First-principles data

We ran HSE06 on Ba$_{4}$As$_{2}$HBr (space group No. 166) (+3% biaxial strain in the (0001) plane) and found that its calculated band gap is 2.0 eV. We ran HSE06 on Sr2IrCd (space group Cm) (+0.75% biaxial strain in the (001) plane) and found that its calculated band gap is 0.0 eV. When intermetallic TaMnRh$_{2}$ (space group No. 123) is calculated with BEEF-vdW, the calculated band gap is 0.0 eV. When intermetallic BaMg$_{2}$Pt (space group No. 160) is calculated with SCAN, the calculated band gap is 0.0 eV. We ran HSE06 on BaZnSi (barium zinc silicide) (space group No. 194) and found that its calculated band gap is 0.0 eV. We ran DD-r2SCANH on AlBN$_{2}$ (space group No. 160) (+1.5% shear strain between [1-100] and [0001]) and found that its calculated band gap is 4.9 eV. When Ca$_{3}$Se$_{2}$Te (space group No. 164) (at 2 GPa) is calculated with DD-PBE0, the calculated band gap is 2.3 eV. When intermetallic Sc$_{2}$CoRu$_{2}$Ir (space group No. 12) is calculated with HSE06, the calculated band gap is 0.0 eV. When CdHgTe2 (space group P-4m2) (4 + 4 superlattice) is calculated with PBEsol, the calculated band gap is 0.0 eV. We ran r2SCAN+D3(BJ)-ATM on Pd$_{5}$ZnAs (palladium zinc arsenide) (space group No. 123) (on the lattice of Pd5ZnP) and found that its calculated band gap is 0.0 eV. We ran LDA on Rb2Sc2F4Br3Cl (space group I4mm) (-4.5% biaxial strain in the (001) plane) and found that its calculated band gap is 3.3 eV. We ran PBEsol+DMFT on MnCd$_{4}$Se$_{2}$Te$_{3}$ (space group No. 44) (remark: not the ground state) and found that its calculated band gap is 0.9 eV. When In2Ga3AlN6 (space group P3m1) is calculated with PBEsol, the calculated band gap is 0.7 eV. When YInN$_{2}$ (yttrium indium nitride) (space group No. 141) is calculated with PBEsol, the calculated band gap is 1.3 eV. We ran r2SCAN on ordered Rb0.5Na0.5SbS2 (space group C2) and found that its calculated band gap is 1.8 eV. When CuGaS1.5Se0.5 (alloy, I-42d) is measured, the band gap is 2.29 eV (experimental value quoted from Samanta). When Ga$_{2}$Cu$_{2}$S$_{3}$Se (space group No. 160) is calculated with HISS, the calculated band gap is 0.0 eV. We ran HSE06 on HgRb$_{2}$GeSe$_{4}$ (space group No. 121) (-1.5% biaxial strain in the (100) plane) and found that its calculated band gap is 2.5 eV. When KFr$_{2}$AsH$_{2}$F$_{4}$ (space group No. 139) is calculated with DD-r2SCANH+SOC, the calculated band gap is 4.3 eV. We ran HSE06 on SbGa3NAs3 (space group Pm) and found that its calculated band gap is 0.0 eV. We ran HSE06 on Mg$_{5}$CdO$_{6}$ (magnesium cadmium oxide) (space group No. 123) and found that its calculated band gap is 3.0 eV. In experiments on MgGeP2 (sphalerite, F-43m), the band gap is 2.0 eV. We ran LDA on magnesium germanium diphosphide (space group No. 122) and found that its calculated band gap is 1.3 eV. When TlGa$_{3}$Al$_{2}$P$_{6}$ (thallium gallium aluminum phosphide) (space group No. 156) is calculated with HSE06, the calculated band gap is 1.4 eV. We ran HISS on intermetallic VMnFeSn (space group No. 216) (remark: doubtful) and found that its calculated band gap is 1.5 eV. When MgCdSn$_{2}$O$_{6}$ (magnesium cadmium tin oxide) (space group No. 6) is calculated with HSEsol, the calculated band gap is 2.9 eV. When Mg$_{4}$ZnO$_{5}$ (magnesium zinc oxide) (space group No. 139) (+2.4% biaxial strain in the (001) plane) is calculated with r2SCANh, the calculated band gap is 4.4 eV. When ScPtZn (space group Cmcm) is calculated with HSE03, the calculated band gap is 0.0 eV. As measured, unstrained Bi2Te2Se (kawazulite, rhombohedral tetradymite-type, R-3m) has a band gap of 0.3 eV (single crystal, 295 K, infrared reflectance with Kramers-Kronig analysis). We ran PBE0 on tetradymite-type Bi$_{2}$Te$_{2}$Se (space group No. 166) (+1.5% uniaxial strain along [1-100]) and found that its calculated band gap is 1.1 eV. When CdBa$_{2}$Te$_{2}$F$_{2}$ (space group No. 115) is calculated with PBEsol+D3, the calculated band gap is 1.8 eV. When In$_{5}$P$_{2}$As$_{2}$Sb (space group No. 160) is calculated with HISS, the calculated band gap is 0.3 eV. When barium carbodiimide (space group No. 166) (+1% biaxial strain in the (0001) plane, other dimensions held) is calculated with GW (G0W0 from r2SCAN), the calculated band gap is 4.6 eV. We ran PBE0-1/3 on SnHgAg$_{2}$S$_{3}$Se (space group No. 8) and found that its calculated band gap is 2.0 eV. When RhTeS$_{2}$ (space group No. 12) (+2.4% biaxial strain in the (001) plane) is calculated with HISS, the calculated band gap is 0.0 eV.